Calculated properties

1. Nb19O49Rb4 (Immm, orthorhombic): DFT (r2SCAN) volume per atom 15.3 Å3/atom
2. ScTe4Zn2 (R-3m, rhombohedral): r2SCAN+rVV10 volume per atom 29.5 Å3/atom
3. GeSeF2 (Pna21): hybrid DFT (HSE06) volume per atom 24.9 Å3/atom
4. Al3Ni (Cmcm, orthorhombic): DFT (r2SCAN) volume per atom 14.4 Å3/atom
5. As3SbSc4 (Pm-3m, cubic): r2SCAN+rVV10 volume per atom 21.6 Å3/atom
6. rock-salt AgI: r2SCAN+rVV10 volume per atom 27.9 Å3/atom [expt.: AgI (P6mm): volume = 34.45 Å³/atom (diffraction)]
7. BiBrSe (P-3m1, trigonal): rev-vdW-DF2 volume per atom 31.6 Å3/atom
8. Al16CuGa7In8O48 (P2, monoclinic): hybrid DFT (HSE06) volume per atom 11.6 Å3/atom
9. CuGa3Ir2 (C2, monoclinic): DFT (r2SCAN) volume per atom 13.8 Å3/atom
10. OsTaW2 (P4/nmm, tetragonal): revTPSS volume per atom 15.8 Å3/atom
11. Sc2Y (P6/mmm, hexagonal): DFT (r2SCAN) volume per atom 27.9 Å3/atom
12. B3CsO9Zn4 (P2/c, monoclinic): DFT (r2SCAN) volume per atom 13.1 Å3/atom
13. Mg2NiY (Cmcm, orthorhombic): DFT (r2SCAN) volume per atom 21.7 Å3/atom
14. ReSi4W (P4/mmm, tetragonal): DFT (r2SCAN) volume per atom 13.2 Å3/atom
15. N2TiZr (R-3m, rhombohedral): DFT (r2SCAN) volume per atom 11.0 Å3/atom
16. LaN2SbZr4 (Cmcm, orthorhombic): DFT (r2SCAN) volume per atom 19.9 Å3/atom